Tersoff (force field) gives 10H-CSi [P3m1, No. 156] (uniaxial strain ∥ [1-100]: -1%) a volume of 10 Å3/atom. Measurements on unstrained CSi (P3m1) find a volume of 10.34 Å³/atom (diffraction).
GGA-PBEsol gives Co2NiSi6 [Immm] a volume of 13 Å3/atom.
HSE06@PBE predicts that AlGa3O6 [R3] (+0.8% biaxial strain in the (10-10) plane) has a calculated lowest direct bandgap of 5.076 eV. As measured, Al0.5Ga1.5O3 (alloy, monoclinic beta, C2/m) has a band gap of 5.15 eV (film, XPS energy loss onset).
GGA-PBE predicts that Cd₂Mg₂SSeTe₂ [Pmm2, No. 25] has a formation enthalpy of -0.8 eV/atom.